OH3F (R3m) by DFT-PBE => mean atomic volume 9.5 Å³/atom; vs expt.: OH3F (Pnma): volume 8.03 Å³/atom (diffraction)
triclinic (AsH2Cl)(PH2Cl) (P1) by r²SCAN+D4 => mean atomic volume 17.4 Å³/atom
monoclinic C5Cl5 (Cm) by r²SCAN+rVV10 => mean atomic volume 19.4 Å³/atom
tetragonal TiTa4C5 (I4/mmm) by DFT-r2SCAN => mean atomic volume 10.9 Å³/atom
orthorhombic gadolinium oxide hydroxide (Pmn2_1) by r²SCAN+rVV10 => mean atomic volume 12.0 Å³/atom
RbTcF5 (C2/c) by r²SCAN+rVV10 => mean atomic volume 16.1 Å³/atom
triclinic MnVO3 (P1) by DFT-HSE06 => mean atomic volume 10.3 Å³/atom
trigonal Li3CeSb2 (P-3m1) by DFT-r2SCAN => mean atomic volume 22.9 Å³/atom